As1 S1 U1 [P4/nmm, No. 129] was studied in AM05, where its D(E) averaged from about 0.2 eV below to about 0.2 eV above EF equals 1.677 states/eV per atom, its spin polarization near EF equals 74.47 % and its maximum atom-resolved spin moment equals 2.055 μ_B. In the lab, it shows an ordered moment of 1.24 μB (for U, by neutron scattering).

C3 Si5 [P-4m2, No. 115] (at the lattice parameters of Ge5C3) was studied in optB88-vdW (remark: doubtful: the k-mesh, or the interpolation on it, may be too coarse), where its D(E) averaged from about 0.2 eV below to about 0.2 eV above EF equals 0.253 states/eV per atom.